DFT results

[PBE] Y3ScCu4 [Im-3m, no. 229], -1% (111) biaxial strain: volume = 19.9 Å³ per atom
[LAK] ordered In0.8Ga0.2P0.6Sb0.4 [R3m, no. 160]: volume = 29.6 Å³ per atom
[HSE06@PBE] m-HfO2, -0.75% (001) biaxial strain: calculated smallest direct gap = 5.986 eV; vs observed: unstrained HfO2 (monoclinic, P21/c): smallest direct gap 5.61 eV (powder, 300 K, diffuse reflectance)
[revTPSS] Ti2NbCN2 [P3m1, no. 156]: density of states within about 0.2 eV of the Fermi level = 0.373 states/eV per atom
[r²SCAN+rVV10] MgTiO3 [Cm, no. 8]: calculated smallest direct gap = 3.003 eV; vs observed: MgTiO3 (R-3): band gap 3.7 eV (298 K)
[SevenNet-l3i5 (machine-learned potential)] Mg2TiGeO6 [R3, no. 146]: bulk modulus = 165 GPa
[PBE+U] CsFe4O5F [C2/m, no. 12]: lattice constant a = 5.696 Å, lattice constant b = 5.714 Å, lattice constant c = 8.789 Å, β of the conventional cell = 90.20 °
[HSE06@PBE] ordered Ba0.5Ca0.5FCl [P4mm, no. 99], uniaxially strained by -1.6% along [001]: calculated smallest direct gap = 6.554 eV